Simulation summary

Ni3InSnS2 (No. 166), (0001) in-plane biaxial strain of +0.75%; DFT-r2SCAN; average volume per atom 16.2 Å^3/atom
RbLi2InF6 (R-3); SevenNet-0 (machine-learned potential); average volume per atom 16.6 Å^3/atom
Rb2GeSe2O8 (No. 166); SevenNet-l3i5 (machine-learned potential); average volume per atom 16.1 Å^3/atom
Fe7Ni2 (No. 164), (0001) in-plane biaxial strain of +1.2%; DFT-PBEsol; average volume per atom 11.3 Å^3/atom
ordered Zr0.5Ti2.5GaO (No. 38); DFT-r2SCAN; average volume per atom 14.0 Å^3/atom
Al7N2P2Sb3 (No. 160); DFT-PBEsol; average volume per atom 20.6 Å^3/atom
TiGe (No. 123); SG4; average volume per atom 15.3 Å^3/atom
C11H17NO3 (No. 1); r2SCAN+D4; average volume per atom 8.5 Å^3/atom [experiment: volume 8.79 Å³/atom (150 K, diffraction)]
TaP (tantalum phosphide) (No. 109), under uniaxial strain of -2% in the [001] direction; Hartree-Fock+SOC; average volume per atom 16.2 Å^3/atom
TiMo3 (Fm-3m), +3% biaxial strain in the (111) plane; EAM (force field); average volume per atom 16.7 Å^3/atom
ZnO (R3m); SevenNet-l3i5 (machine-learned potential); average volume per atom 12.4 Å^3/atom [experiment: ZnO (P63mc): volume 11.90 Å³/atom (293 K, diffraction)]
TaPd2Au (No. 139); SCAN+rVV10; average volume per atom 15.4 Å^3/atom
LaGd3Cd12 (No. 187); PET-OMat-S (machine-learned potential); average volume per atom 25.1 Å^3/atom
SrAg2BiF8 (No. 2); SevenNet-l3i5 (machine-learned potential); average volume per atom 15.8 Å^3/atom
Rb2KHg3Bi2 (R-3m); SOGGA; average volume per atom 33.9 Å^3/atom
In2Te (No. 63), P = 4 GPa; DFT-PBEsol; average volume per atom 26.7 Å^3/atom
Mg4La4CdAg3In4 (P-43m); r2SCAN+SOC; average volume per atom 25.2 Å^3/atom
ZnInGaO4 (indium gallium zinc oxide) (No. 74); DFT-HSE06; average volume per atom 11.6 Å^3/atom
Al4MnPd5 (P4/mmm); SevenNet-l3i5 (machine-learned potential) (remark: not the ground state; doubtful: it relaxed to a cell whose proportions differ from the given one's by over 8%); average volume per atom 14.7 Å^3/atom
RePd12 (No. 204); GFN1-xTB (tight binding); average volume per atom 16.4 Å^3/atom
MnNiGe (P63/mmc); DFT (LDA); average volume per atom 11.5 Å^3/atom
33R-silicon carbide, (10-10) in-plane biaxial strain of -1.2%; DFT-PBEsol; average volume per atom 10.1 Å^3/atom [experiment: unstrained SiC (P3m1): volume 10.34 Å³/atom (diffraction)]
MoAl12 (No. 204); PET-OMat-S (machine-learned potential); average volume per atom 16.8 Å^3/atom
C8H8OSe2 (No. 2); r2SCAN+rVV10; average volume per atom 10.7 Å^3/atom